tungsten vanadium carbide (WVC₂) in #25
functional: DFT (PBEsol)
volume per atom: 9.7 Å³/atom

niobium arsenide (NbAs) in #109, biaxially strained by +1.2% in the (100) plane
functional: r2SCAN meta-GGA
volume per atom: 17.8 Å³/atom
lab value: unstrained NbAs (I41md): volume = 17.39 Å³/atom (diffraction)

BaAuSn intermetallic in #194
functional: r²SCAN+rVV10
volume per atom: 31.6 Å³/atom

titanium ruthenium telluride (TiRuTe) in #216
functional: vdW-DF3-opt1
volume per atom: 18.9 Å³/atom